When BaCuTe2 (P4/nmm, no. 129) (+0.5% biaxial strain in the (001) plane) is calculated with v2-sregTM, the computed band gap is 0.00 eV. When NbS5SeSn2 (P3m1, no. 156) (-1.5% uniaxial strain along [11-20]) is calculated with r2SCAN+rVV10, the lattice constant a is 3.588 Å, the lattice constant c is 18.00 Å, the density is 4.756 g/cm³, the mean distance to the nearest neighbour is 2.542 Å, the shortest distance from S to its first shell of neighbours is 2.501 Å and the longest distance from S to its first shell of neighbours is 2.562 Å. We ran HSE06+D3 on chlorothiazide form I (C7H6ClN3O4S2) (+1.5% biaxial strain in the (001) plane, other dimensions held) (remark: doubtful) and found that its electron effective mass is 5.58 electron masses. When CsTcI6 (R-3m) is calculated with DFT-LDA (remark: without LO-TO splitting), the highest zone-center phonon is 179 cm⁻¹. We ran HSE06+D3(BJ) on S5SnTeV2 (P3m1, no. 156) (+0.5% biaxial strain in the (0001) plane) and found that its magnetic moment is 0.22 μB per atom. We ran optB88-vdW on C12H12S4 (P21/c, no. 14) (at 3 GPa) and found that its hole mass (harmonic mean over directions) is 0.696 m_e. We ran r2SCAN meta-GGA on AgI4Li3 (Amm2, no. 38) and found that its volume is 33.6 Å³ per atom. When Ni4GeSi (P4/mmm) is calculated with MS-B86bl, the computed band gap is 0.00 eV. Experimentally, C4H5N3O2 (P1) has a = 3.898, b = 5.723, c = 6.267 Å (single crystal, 104.8 K, single-crystal X-ray diffraction, on the paper's own axes). When C4H5N3O2 (P1, no. 1) is calculated with r2SCAN+D3(BJ), the lattice constant b is 5.653 Å, the lattice constant c is 6.062 Å, the density is 1.624 g/cm³, the mean distance to the nearest neighbour is 1.170 Å and the longest distance from N to its first shell of neighbours is 1.456 Å. Measurements on NiSi (Pnma) find a Debye temperature of 497 K (single crystal, calorimetric, T^3 term of the low-temperature specific heat). When NiSi (P4/mmm, no. 123) is calculated with CHGNet 0.3.0 (machine-learned potential), the elastic constant C44 is 47.82 GPa, the Poisson's ratio (Hill average) is 0.389, the longitudinal speed of sound in a polycrystal is 5.942 km/s, the transverse speed of sound in a polycrystal is 2.532 km/s and the elastic Debye temperature is 381.5 K. When BaGe2Ni (Cmcm, no. 63) is calculated with DFT (PBEsol), the lowest optical phonon at the zone centre (negative if imaginary) is 74.73 cm⁻¹. We ran r2SCAN meta-GGA on Si7Ge2Sn5 (R3m) (-2.4% biaxial strain in the (10-10) plane, other dimensions held) and found that its energy relative to the unstrained cell is 16.77 meV/atom and its mean in-plane stress, positive in tension is -4.529 GPa. When ordered MoSn0.5Ge0.5 (R3m, no. 160) is calculated with optB88-vdW (remark: doubtful: it includes the strain energy of another functional's geometry), the formation energy is 0.31 eV per atom. We ran r2SCAN+D3(BJ)-ATM on C8H10FNO (P-1, no. 2) and found that its formation energy is -0.36 eV per atom. We ran WC on GeMnTa (P-62m, no. 189) (remark: doubtful: it includes the strain energy of another functional's geometry) and found that its formation energy is -0.33 eV per atom. We ran r2SCAN meta-GGA on ordered Zr0.5Ti0.5S1.75Se0.25 (Cm, no. 8) (remark: doubtful: the gap is so narrow that the bands may be inverted) and found that its hole mass (harmonic mean over directions) is 0.585 m_e. When AgBGeO4 (I-4, no. 82) is calculated with DFT (PBEsol), the formation energy is -1.62 eV per atom. We ran DFT (PBEsol) on LaRhTl4Si2 (P4/mmm) and found that its elastic constant C44 is 23.05 GPa and its Poisson's ratio (Hill average) is 0.391. We ran DFT (PBEsol) on Cu2HgIn2Se5 (Cm, no. 8) and found that its formation energy is -0.36 eV per atom. When ordered ZnS0.5Se0.25Te0.25 (P3m1, no. 156) (-1% uniaxial strain along [0001]) is calculated with Stillinger-Weber (force field), the energy relative to the unstrained cell is 0.730 meV/atom and the uniaxial stress, positive in tension is -1.020 GPa. When PdRhV6 (Pm-3, no. 200) is calculated with MACE-MPA-0 (machine-learned potential), the volume is 13.6 Å³ per atom. When AuCu3Li6 (C2, no. 5) is calculated with SevenNet-l3i5 (machine-learned potential), the formation energy is -0.15 eV per atom. We ran DFT (PBEsol) on ε-FeSi (P213) (at 12 GPa) and found that its lowest optical phonon at the zone centre (negative if imaginary) is 223.8 cm⁻¹. When Fe6GaTa (P4/mmm, no. 123) (-3% uniaxial strain along [001]) is calculated with PBEsol+DMFT, the largest lasting moment of a d shell in the paramagnet is 1.703 μB and the largest instantaneous moment of a d shell is 2.251 μB.